Simulation summary

We ran G0W0 with spin-orbit coupling on orthorhombic CdSiN₂ (Pna2₁, no. 33) and found that its calculated E_gap is 3.1 eV.
We ran r2SCAN+rVV10 on tetragonal RbSrAuTe (P4/mmm, no. 123) and found that its calculated E_gap is 1.9 eV.
When CaYPS (Pmmn) is calculated with HSE06 hybrid DFT, the calculated E_gap is 1.0 eV.
When tetragonal Cd₂SiTe₄ (I4̄, no. 82) is calculated with r2SCAN+rVV10, the calculated E_gap is 1.4 eV.
We ran HSE06 hybrid DFT on orthorhombic TlBiO₃ (Pna2₁, no. 33) and found that its calculated E_gap is 2.5 eV.
We ran r2SCAN+rVV10 on monoclinic AuP₅O₁₃ (P2₁, no. 4) and found that its calculated E_gap is 2.1 eV.
We ran HSE06 hybrid DFT on trigonal YAgZnAs₂ (P3m1, no. 156) and found that its calculated E_gap is 0.9 eV.
We ran HSE06 hybrid DFT on cubic Ag₃Al₂V₃O₁₂ (Ia3̄d, no. 230) and found that its calculated E_gap is 3.5 eV.
When triclinic Ba₂₀OTe₁₉ (P1̄, no. 2) is calculated with r2SCAN+rVV10, the calculated E_gap is 1.9 eV.
When orthorhombic ordered BeTe₀.₅Se₀.₅ (Pna2₁, no. 33) is calculated with HSE06+D3, the calculated E_gap is 3.3 eV.
We ran HSE06 hybrid DFT on orthorhombic Ba₂AlSbTe₂ (Pnma, no. 62) and found that its calculated E_gap is 0.9 eV.
When hexagonal Rb₂Si₄O₉ (P6₃/m, no. 176) is calculated with HSE06 hybrid DFT, the calculated E_gap is 6.7 eV.
We ran DD-r2SCANH with spin-orbit coupling on Li2HgCl4 (Fd-3m) and found that its calculated E_gap is 5.1 eV.
We ran DD-r2SCANH with spin-orbit coupling on SrGa2Te4 (I422) and found that its calculated E_gap is 0.9 eV. In the lab, SrGa2Te4 (I4/mcm) shows a band gap of 0.93 eV (powder, 295 K, diffuse reflectance).
We ran HSE06 hybrid DFT on tetragonal LiAsTeO₆ (P4₂nm, no. 102) and found that its calculated E_gap is 2.7 eV.
When monoclinic AgSb₂O₆ (C2/c, no. 15) is calculated with HSE06 hybrid DFT, the calculated E_gap is 2.0 eV.
When monoclinic Si₃₉C₄₁ (Pm, no. 6) is calculated with HSE06 hybrid DFT, the calculated E_gap is 2.8 eV.
We ran r2SCANh on AgMg23W7TcO48 (P1) and found that its calculated E_gap is 1.5 eV.
We ran r2SCAN meta-GGA on cubic NiSiP (P2₁3, no. 198) and found that its calculated E_gap is 0.0 eV.
We ran HSE06 hybrid DFT on In3Mo2S7 (P-6) and found that its calculated E_gap is 1.5 eV.
We ran DD-r2SCANH with spin-orbit coupling on 3R-MoSeS (R3m, no. 160) and found that its calculated E_gap is 1.3 eV. When MoSeS (P3m1) is measured, the optical gap is 1.68 eV (film, 1 layer, photoluminescence).
When Sr6CdZr(BO3)6 (R-3) is calculated with HSE06 hybrid DFT, the calculated E_gap is 5.9 eV.
We ran HSEsol on monoclinic Ga₁₅PbSnSb₁₅ (Cm, no. 8) and found that its calculated E_gap is 0.3 eV.
We ran HSE06 hybrid DFT on orthorhombic Zn₂GaO₂(BO₃) (Pbam, no. 55) and found that its calculated E_gap is 4.5 eV.